{"formula": "vanadium tungsten nitride (VWN2)", "sg": "Imm2, orthorhombic", "case": "(100) facet, 5.6 Å thick film", "xc": "PET-OMAD-S (machine-learned potential)", "surface energy [J/m2]": 2.82}
{"formula": "ordered Na0.5Li0.5Sn2As2", "sg": "P-1, triclinic", "case": "Sn-site Ga (site 1 of 2), on 1 of 12 sublattice sites", "xc": "GGA-PBE", "density of states within about 0.4 eV of the Fermi level [states/eV per atom]": 0.268}
{"formula": "KCaCO3F(11-20) surface", "sg": "P-6m2, hexagonal", "case": "10.3 Å thick film", "xc": "GGA-PBE", "mean distance to the nearest neighbour [Å]": 1.782, "distance between the film's outermost nuclei [Å]": 9.727, "shortest distance between two atoms [Å]": 1.266}
{"formula": "Mg5ZnO6", "sg": "C2/m", "xc": "HSEsol", "calculated band gap [eV]": 5.07}
{"formula": "Zn5S3SeTe", "sg": "Imm2", "case": "(010) surface, 3.9 Å film", "xc": "r²SCAN", "mean distance to the nearest neighbour [Å]": 2.306, "distance between the film's outermost nuclei [Å]": 3.559, "shortest distance between two atoms [Å]": 2.237}
{"formula": "ordered In0.5GaAl0.5O3", "sg": "R3, rhombohedral", "case": "Al-site Hg, on 1 of 4 sublattice sites", "xc": "revPBE", "calculated widest gap near the Fermi level [eV]": 1.569, "calculated gap between filled and empty levels [eV]": 0.000}
{"formula": "CuAu-ordered GaAs0.5P0.5", "sg": "P-4m2, tetragonal", "xc": "PET-MAD-S 1.6 (machine-learned potential)", "elastic Debye temperature [K]": 363.9}
{"formula": "gallium(II) sulfide", "sg": "P-6m2, hexagonal", "case": "ultrathin sheet, 3-layer-thick film", "xc": "HSE06@PBE", "ionization energy [eV]": 6.29, "experiment": "GaS (P63/mmc): ionisation energy = 6.5 eV (ultraviolet photoemission in ultrahigh vacuum)"}
{"formula": "RhCuAl4 intermetallic", "sg": "I422, tetragonal", "xc": "GGA-PBEsol", "remark": "doubtful", "density of states within about 0.2 eV of the Fermi level [states/eV per atom]": 0.375}
{"formula": "phosphorus", "case": "substitutional Ge in a sheet, on 1 of 32 sublattice sites", "xc": "DFT-LDA", "net spin moment of the cell [μB]": 1, "largest spin moment on one atom [μB]": 0.121}
{"formula": "gamma-indium monoselenide", "case": "ultrathin sheet, 2-layer-thick film", "xc": "PBE+D3(BJ)", "calculated band gap [eV]": 1.03, "experiment": "InSe (rhombohedral gamma, R3m): band gap = 1.34 eV (few layers, 12 nm, photoluminescence)"}
{"formula": "SnPtS2Se2", "sg": "P2/m, monoclinic", "case": "ultrathin sheet, 2-layer-thick film", "xc": "r2SCAN+D3(BJ)", "cleavage energy [J/m2]": 0.35}
{"formula": "IrNi2Au intermetallic", "sg": "Pmmm, orthorhombic", "xc": "GGA-PBEsol", "net magnetic moment [μB/atom]": 0.23}
{"formula": "CdSnPSb", "sg": "R3m, rhombohedral", "case": "P-site Se, on 1 of 7 sublattice sites", "xc": "PBE+D3(BJ)", "remark": "doubtful: it includes the strain energy of another functional's geometry", "substitution energy [eV]": -0.90}
{"formula": "ordered Mg0.5Cd0.25Zn0.25O(11-20) surface", "sg": "R-3m, rhombohedral", "case": "6.1 Å thick film", "xc": "GGA-PBEsol", "surface energy [J/m2]": 1.65}
{"formula": "SrCaCu2O4", "sg": "P4/mmm", "case": "neutral Ca-on-Sr antisite, 32-atom cell", "xc": "GGA-PBE", "mean outward shift of the defect site's first shell of neighbours [Å]": -0.069, "largest shift of a host atom [Å]": 0.072}